DFT results

We ran r²SCAN+rVV10 on hexagonal AlTi4N3(0001) on a trigonal Ge2Sb2Te5(0001) substrate (remark: this method failed a lab check: work of separation) and found that its work of separation is 1.97 J/m².
We ran r²SCAN with HSE06 band edges on C49-TiSi2 on AlSb(001) (remark: this method failed a lab check: a barrier's change between two contacts on one III–V crystal; this method failed a lab check: a barrier's change between two nitrides or other such compounds on Si or Ge) and found that its electron barrier is 0.885 eV and its hole barrier is 0.686 eV.
When monoclinic Ta2Se3(10-1) on a tetragonal Ba2ZnN2(101) substrate is calculated with r²SCAN+rVV10, the shortest distance across is 3.21 Å and the interface dipole is 3.04 eV.
When hafnium tantalum silicide (HfTa3Si2) in Fmm2 is calculated with r2SCAN, the volume is 16.5 Å³/atom.
We ran HSE06 + spin-orbit coupling on the InGaAs (In fraction 0.3125)/Al0.5Ga0.5As0.625Sb0.375 heterojunction on a (001) GaAs substrate and found that its electron barrier from the first layer into the second is 0.581 eV, its hole barrier from the first layer into the second is -0.184 eV, its calculated first layer's gap is 0.878 eV and its calculated second layer's gap is 1.28 eV.
When cubic K2Pt(110) on a cubic Si(110) substrate, fit 2 is calculated with r²SCAN+rVV10, the work of separation is 1.66 J/m², the shortest distance across is 2.37 Å and the interface dipole is -2.65 eV.
We ran r²SCAN+rVV10 with HSE06 band edges on the cubic MgAl2O4(100)/orthorhombic CaSnO3(010) interface, fit 2 and found that its valence offset (film less substrate) is 0.239 eV and its conduction offset (film less substrate) is 3.30 eV.
When In2AlN3 in Cmc21 is calculated with HSE06 with spin-orbit coupling where it matters, at 300 K, the density-of-states mass of the electrons in HSE06 is 0.18 mₑ.
When Nb3Te4 (P63/m) is measured, the volume is 25.69 Å³/atom (diffraction). We ran r²SCAN+rVV10 on niobium telluride (Nb3Te4) in P6_3/m and found that its volume is 26.0 Å³/atom.
When the cubic KMgF3(110)/tetragonal AgAlS2(101) interface is calculated with r²SCAN+rVV10 with HSE06 band edges, the valence offset (film less substrate) is -5.07 eV and the conduction offset (film less substrate) is 1.54 eV.
We ran r²SCAN+rVV10 with HSE06 band edges on the orthorhombic BaGeO3(001)/orthorhombic InGaN2(110) [wurtzite (10-10)] interface and found that its valence offset (film less substrate) is -2.40 eV and its conduction offset (film less substrate) is 1.51 eV.
We ran r²SCAN+rVV10 with HSE06 band edges on a cubic ScAs(100)/orthorhombic BaCu2Se2(100) Schottky contact (remark: this method failed a lab check: a barrier's change between two metals on one substrate) and found that its electron barrier is 0.963 eV and its hole barrier is 0.726 eV.
When C2/c Pd5B2(100) on Pmc21 AlGaN2(010) [wurtzite (10-10)], fit 2 is calculated with r²SCAN+rVV10 with HSE06 band edges (remark: this method failed a lab check: a barrier's change between two metals on one substrate), the electron barrier is 2.65 eV and the hole barrier is 1.74 eV.
We ran r²SCAN+rVV10 with HSE06 band edges on a monoclinic Pt3Si(10-1)/cubic Mg2Si(110) Schottky contact (remark: this method failed a lab check: a barrier's change between two metals on one substrate) and found that its electron barrier is 0.313 eV and its hole barrier is 0.224 eV.
We ran r²SCAN+rVV10 on monolayer MoSi2N4 on Sn(101) and found that its unrelaxed work of separation is 0.294 J/m², its spacing is 3.42 Å, its work function of the contact is 4.26 eV and its change of vacuum level on adding the sheet is -0.316 eV.
When P-3m1 ZrTe2(0001) on Ia-3 Mg3P2(110) is calculated with r²SCAN+rVV10 with HSE06 band edges (remark: this method failed a lab check: a barrier's change between two metals on one substrate), the electron barrier is 1.32 eV and the hole barrier is 0.911 eV.